First-principles data

Compound; Symmetry; System; Theory; Remark; Result; observed
Nb2Cu3Al; P63/mmc; -; MACE-MPA-0 (machine-learned potential); -; lowest optical-branch frequency at the BZ center (negative for an imaginary mode) 76.32 cm⁻¹; -
rhombohedral SbP3; R3; -; LAK; -; atomic volume 24.7 A^3/atom; -
monoclinic strontium tungstate (SrWO4); P2/c; +3% axial strain in the [001] direction; DFT-PBEsol; doubtful; conduction-band effective mass 2.54 m0; -
monoclinic Ti2CoNiSi4; Pm; -; DFT-r2SCAN; -; density of states within about 0.2 eV of the Fermi energy 0.392 states/eV per atom; -
tetragonal Ga2Se2Te; I4_1md; +1.5% (001) biaxial strain, out-of-plane dimension fixed; r2SCANh; -; theoretical direct band gap 2.671 eV; -
rhombohedral manganese ditelluride (MnTe2); R-3m; biaxially strained by -0.8% in the (0001) plane; PBEsol+DMFT; -; "largest persistent d-electron local moment in the paramagnet 3.038 Bohr magnetons; max. instantaneous d moment 3.285 Bohr magnetons"; -
triclinic C18H12AgS12; P-1; -; LAK; -; theoretical energy gap 0.00 eV; -
tetragonal Zn2LaSi2; P4/mmm; in the unit cell of Mg2LaSi2; WC; -; theoretical energy gap 0.00 eV; -
Cs2InBiBr6; Fm-3m; -2% biaxial strain in the (001) plane; DFT-PBEsol; -; "elastic strain energy 5.254 meV atom⁻¹; mean biaxial stress (tension positive) -1.000 GPa"; -
RbAuI4O12; C2; -; DFT-HSE06; -; atomic volume 17.4 A^3/atom; volume 16.34 Å³/atom (293 K, diffraction)
trigonal Hg2Cd2SeTe3; P3m1; -; MACE-MPA-0 (machine-learned potential); -; atomic volume 35.5 A^3/atom; -
orthorhombic SrCuMnGe2; F222; F222 configuration; HSEsol; "not the ground state; doubtful: it includes the strain energy of another functional's geometry"; relative energy vs. I-4m2 ordering 46.82 meV atom⁻¹; -
rhombohedral Ga4AlN2As3; R3m; external pressure of 10 GPa; DFT-HSE06; -; theoretical energy gap 0.00 eV; -
tetragonal lanthanum tantalate (LaTaO4); I4_1/a; -; DFT-PBEsol; doubtful; direction-averaged hole mass m_h (harmonic mean) 2.225 m0; -
half-Heusler TiCoAs; F-43m; -; DFT (LDA); doubtful; direction-averaged hole mass m_h (harmonic mean) 1.325 m0; -
monoclinic Hf2InTe4; P2/m; -; DFT-HSE06; -; density of states within about 0.2 eV of the Fermi energy 0.324 states/eV per atom; -